Simulation summary

Formula; Symmetry; System; Functional; Remark; Result; experiment
YB3O6; Pbcn, #60; -; r2SCAN; -; bulk modulus B 124 GPa; -
SnBaNaSbO6; F-43m, #216; (210)-oriented surface; r2SCAN; may be polar; surface energy per unit area 1.48 J/m2; -
PuGeO4; I41/a; -; r2SCAN+rVV10; -; volume per atom 11.8 Å³/atom; -
OsRuEr4; C2/c, #15; -; r2SCAN; -; volume per atom 23.8 Å³/atom; -
Ti13P2S27; P3, #143; spin polarisation off; HSE06+D3; -; computed bandgap energy 0.34 eV; -
ScVO4; Pnma; -; HSE06; -; computed bandgap energy 4.82 eV; ScVO4 (I41/amd): optical gap 3.49 eV (77 K, lowest band of the luminescence excitation spectrum)
PtIr2; P-3m1, #164; (0001)-oriented surface, slab: large; RPBE; -; "energy of hydrogen adsorption with the revised Perdew–Burke–Ernzerhof (RPBE) functional -0.20 eV; DFT-RPBE OOH adsorption energy 4.17 eV; relative adsorption energy E_ad(H) − E_ad(OOH) at the RPBE level -4.37 eV"; -
Ti6Pd2Cu2La2Sr13O35; Cm, #8; -; r2SCAN; -; "modulus of elasticity in shear 85 GPa; Young's modulus 214 GPa"; -
Ga2RuCoLu2; Pmc21, #26; -; r2SCAN; -; "max. atomic moment 1.36 μ_B; magnetic polarization J 0.00 T; spin polarization ratio at the Fermi energy (absolute value) 0.00 %; energy of the lowest non-ferromagnetic order relative to the ferromagnetic state -41 meV per magnetic atom"; -
Sr4NiFeGe2O12; P4/mmm; -; r2SCAN; -; "modulus of elasticity in shear 117 GPa; Young's modulus 287 GPa"; -
V11SrAs8O35; P4, #75; -; r2SCAN+U; -; formation energy per atom -2.08 eV per atom; -
YLaS3; Ibca, #73; (011)-oriented surface; r2SCAN; -; surface energy per unit area 0.65 J/m2; -